Calculated properties

Within DFT (PBEsol), Sb substituting for N (site 6 of 8) in YScN2 in Pmm2 (1 in 16) (remark: doubtful: it includes the strain energy of another functional's geometry) is found to have a substitution energy of 8.04 eV.
Co1 O6 Pb1 Ru1(11-20) surface in P312, No. 149 (5.0 Å slab) was studied in DFT (PBEsol), where its electron affinity χ equals 5.47 eV.
Within optPBE-vdW, B2 W3 in P4/mbm, No. 127 (remark: doubtful: it includes the strain energy of another functional's geometry) is found to have a formation energy of -0.22 eV atom⁻¹.
Cd replacing Pd (Cd_Pd) (next to 6 Al and 7 Pd) in Al3 Pd5 in Pbam, No. 55 (site fraction 1/20) was studied in r2SCAN meta-GGA, where its length of lattice vector a equals 5.409 angstrom, its b equals 10.58 angstrom, its lattice parameter c equals 4.056 angstrom, its ⟨d⟩ from the doped site to its 13 NNs equals 2.837 angstrom and its relative change in volume per atom equals 1.541 %.
A neutral Au antisite on the Nb site (Au_Nb) (site 2 of 3) in Au1 Nb7 in P4/mmm, No. 123 (32-atom cell, Au-rich growth conditions) was studied in r2SCAN meta-GGA, where its defect formation enthalpy ΔH_f equals 0.32 eV.
Within r2SCAN meta-GGA, Mg2NdSi2 in P4/mmm (remark: doubtful: the average over energy may be far from the value at the Fermi level itself, and can even change the other way) is found to have a density of states within about 0.4 eV of the Fermi energy of 0.820 states/eV per atom.
Within DFT-LDA, Pd2 Pt1 Zn3 Zr3(10-10) surface in P-62m, No. 189 (12.3 Å slab) (remark: doubtful: it includes the strain energy of another functional's geometry) is found to have a surface energy σ of 2.38 J/m^2.
C4 Mo1 Ti2 Zr2 in Cm, No. 8 was studied in MACE-MPA-0 (machine-learned potential), where its transverse wave speed c_T in a polycrystalline solid equals 4.575 km/s and its elastic-constant Debye temperature T_D equals 649.0 K.
Mg2 Rh1 Zr1 in P4mm, No. 99 was studied in rMS-RPBEl (remark: doubtful: it includes the strain energy of another functional's geometry), where its formation energy equals -0.36 eV atom⁻¹.
Within PET-OMAD-S (machine-learned potential), beta-cristobalite-type GeO2 in I-42d, No. 122 is found to have a mean atomic volume of 16.1 Å³ per atom. Measurements on GeO2 (P42/mnm) find a volume of 9.23 Å³/atom (diffraction).
Within r2SCAN meta-GGA, ordered YTe0.5Se0.5 in P4mm, No. 99 is found to have a length of lattice vector a of 4.144 angstrom and a lattice parameter c of 6.254 angstrom.
Mo2 P3 in Amm2, No. 38 was studied in PET-MAD-S 1.6 (machine-learned potential), where its mean atomic volume equals 15.4 Å³ per atom.
Neutral interstitial H (H_i) in Ag2 Ba2 F2 Se1 Te1 in P4mm, No. 99 (32-atom supercell) was studied in EV93, where its net spin magnetization integrated over the cell equals 0.999 Bohr magnetons and its highest spin moment of any atom equals 0.202 Bohr magnetons.
Within HSE06 hybrid DFT, Cu8 Sn1(001) surface in I4/mmm, No. 139 (7.4 Å slab) (remark: doubtful: the k-mesh, or the interpolation on it, may be too coarse) is found to have a density of states within about 0.2 eV of the Fermi energy of 0.150 states/eV per atom.
Au1 Mg1 Y2(110) surface in P4/mmm, No. 123 (7.8 Å slab) was studied in DFT (PBEsol), where its work function Φ equals 3.61 eV.
ordered In0.4Al0.6Sb in Imm2, No. 44 was studied in sX-LDA, where its calculated energy gap equals 0.83 eV.
Within DFT (PBEsol), Ba4 Br1 Ge1 I1 Te1 in P2/m, No. 10 is found to have a mean atomic volume of 40.4 Å³ per atom.
A neutral Ru-on-Ir antisite (next to 6 La and 1 Ru) in La6RuIr2Rh in R3 (30-atom cell) was studied in r2SCAN meta-GGA, where its average outward breathing displacement of the defect's nearest neighbours equals -0.028 angstrom and its maximum host-atom displacement Δr_max equals 0.036 angstrom.
A neutral vacancy on the Sr sublattice (V_Sr) (7-fold site) in Au1 Sn3 Sr3 in P-1, No. 2 (28-atom supercell) was studied in r2SCAN meta-GGA, where its average outward breathing displacement of the defect's nearest neighbours equals 0.018 angstrom and its maximum host-atom displacement Δr_max equals 0.159 angstrom.
The (001) surface of YTiF6 in Fm-3m (4.1 Å film) was studied in r2SCAN meta-GGA, where its magnetic moment per atom equals 0.12 μB/atom.
Cu1 K4 P2 in R-3m, No. 166 was studied in N12, where its magnetic moment per atom equals 0.14 μB/atom.
RhCoZnSn in F-43m was studied in DFT (PBEsol), where its mean atomic volume equals 13.9 Å³ per atom.
ordered CsLiSe0.5S0.5 in P-1, No. 2 was studied in PET-MAD-S 1.6 (machine-learned potential), where its mean atomic volume equals 37.1 Å³ per atom.
Within rigid-ion Morse (force field), ordered Ge0.5Sn0.5O2 in I41md, No. 109 is found to have a mean atomic volume of 10.7 Å³ per atom.